DFT results

Within SevenNet-l3i5 (machine-learned potential), Hf3NbN4 (No. 221) is found to have a formation energy of -1.59 eV atom⁻¹.
Within PBE, Ru4GeSi3 (No. 146) (remark: doubtful: it includes the strain energy of another functional's geometry) is found to have a formation energy of -0.45 eV atom⁻¹.
Measurements on YTaO4 (P2/c) find a formation enthalpy of -2067 kJ/mol (M' monoclinic, powder, 298 K, oxide melt solution calorimetry with literature oxide enthalpies). M'-yttrium tantalate (No. 13) (initially P2/c) was studied in PBE (remark: doubtful: it includes the strain energy of another functional's geometry), where its formation energy equals -3.34 eV atom⁻¹.
Within LDA, W2Se3Te (No. 156) (remark: doubtful: it includes the strain energy of another functional's geometry) is found to have a formation energy of -0.46 eV atom⁻¹.
YTiO3 (No. 194) was studied in SevenNet-l3i5 (machine-learned potential), where its formation energy equals -3.19 eV atom⁻¹.
Within PBE, CoCuSi2 (No. 31) is found to have a formation energy of -0.20 eV atom⁻¹.
NbMoSi4 (No. 65) was studied in PBE, where its formation energy equals -0.47 eV atom⁻¹.
Co4SiGe (P-6m2) was studied in PW91 (remark: doubtful: it includes the strain energy of another functional's geometry), where its formation energy equals -0.19 eV atom⁻¹.
Cs2SnGeCl6 (Pm) was studied in LDA, where its formation energy equals -1.55 eV atom⁻¹.
Within LDA, Co3Pd2Ni2 (No. 160) (remark: doubtful: it includes the strain energy of another functional's geometry) is found to have a formation energy of 0.16 eV atom⁻¹.
Ta2I (C2/m) was studied in r²SCAN, where its formation energy equals 0.50 eV atom⁻¹.
Ti5Cr2N7 (No. 12) (33% unlike-species pairs, C2/m ordering) was studied in revPBE (remark: doubtful: it includes the strain energy of another functional's geometry), where its formation energy equals -1.20 eV atom⁻¹.
InAlZnO4 (R3m) was studied in PBEsol (remark: doubtful: it includes the strain energy of another functional's geometry), where its formation energy equals -2.12 eV atom⁻¹.
LaFe5 (No. 191) was studied in PBEsol, where its formation energy equals 0.09 eV atom⁻¹.
Experiment gives SiC (cubic, F-43m) a formation enthalpy of -66.9 kJ/mol (298 K). Within PBEsol, 24R-silicon carbide is found to have a formation energy of -0.27 eV atom⁻¹.
Within rSCAN, Hf3Si3N8 (No. 6) (remark: doubtful: it includes the strain energy of another functional's geometry) is found to have a formation energy of -1.33 eV atom⁻¹.
YFeB2 (No. 62) was studied in PBE, where its formation energy equals -0.48 eV atom⁻¹.
Measurements on BaMgC2O6 (R-3m) find a formation enthalpy of -2351 kJ/mol (powder, 298.15 K, temperature dependence of the solubility product). Within PBEsol, BaMgC2O6 (R-3m) is found to have a formation energy of -2.25 eV atom⁻¹.
TaMoC2 (No. 166) was studied in PBEsol, where its formation energy equals -0.30 eV atom⁻¹.
defect chalcopyrite ZnGa2S4 (I-4) was studied in PBE+D3(BJ), where its formation energy equals -0.83 eV atom⁻¹.
MnCuAlSn (No. 99) was studied in PBEsol, where its formation energy equals 0.04 eV atom⁻¹.
Within revTPSS, Cr3Fe3Sn2 (No. 187) (remark: doubtful: it includes the strain energy of another functional's geometry) is found to have a formation energy of 0.16 eV atom⁻¹.
HfSnO4 (No. 166) was studied in PBE, where its formation energy equals -2.38 eV atom⁻¹.
Cd4Pb2S5Te (No. 156) was studied in r²SCAN (remark: doubtful: it includes the strain energy of another functional's geometry), where its formation energy equals -0.61 eV atom⁻¹.
InCu7O4 (No. 12) was studied in PBE (remark: doubtful: it includes the strain energy of another functional's geometry), where its formation energy equals -0.37 eV atom⁻¹.
Ca3Zr2HfO9 (P-3m1) was studied in MACE-MPA-0 (machine-learned potential), where its formation energy equals -3.29 eV atom⁻¹.
Within revPBE+D3(BJ), Bi7AsTe4 (P3m1) (remark: doubtful: it includes the strain energy of another functional's geometry) is found to have a formation energy of -0.08 eV atom⁻¹.
SrAl2HfO6 (P4/mmm) was studied in PBE, where its formation energy equals -2.92 eV atom⁻¹.
Within LAK, SrNbO2S (No. 123) is found to have a formation energy of -2.47 eV atom⁻¹.
Within SCAN, Si3GeSn2 (Imm2) is found to have a formation energy of 0.14 eV atom⁻¹.
Within rev-vdW-DF2, HfZrTiSe6 (No. 156) is found to have a formation energy of -1.27 eV atom⁻¹.
bismuth oxysulfide (Bi2O2S) (No. 139) was studied in LDA, where its formation energy equals -1.25 eV atom⁻¹.